DFT results

Within PET-OMat-S (machine-learned potential), tetragonal Fe2PtNi9 (P4/mmm) is found to have an average volume per atom of 11.4 Å^3/atom. Within PBE, tetragonal Ba2TiRuO6 (P4/mmm) (pressurized to 4 GPa) is found to have an average volume per atom of 12.8 Å^3/atom. monoclinic Al2Ga2PAs3 (Pm) was studied in GFN1-xTB (tight binding), where its average volume per atom equals 22.5 Å^3/atom. Within PBE, hexagonal SiO2 (P6322) (biaxial ε∥ = +2.4%, (0001) plane) is found to have an average volume per atom of 17.0 Å^3/atom. Experiment gives unstrained SiO2 (P3221) a volume of 12.55 Å³/atom (diffraction). tetragonal NaCuVN2 (P-4m2) was studied in PET-OMat-S (machine-learned potential), where its average volume per atom equals 13.7 Å^3/atom. Ga4PBi2Sb (I-42m) was studied in PBE, where its average volume per atom equals 29.5 Å^3/atom. Within revPBE, tetragonal Ga3Sb2As (I-4m2) is found to have an average volume per atom of 28.6 Å^3/atom. Within CHGNet 0.3.0 (machine-learned potential), rhombohedral ordered InP0.5Sb0.5 (R3m) (+1.5% [0001] uniaxial strain) is found to have an average volume per atom of 30.6 Å^3/atom.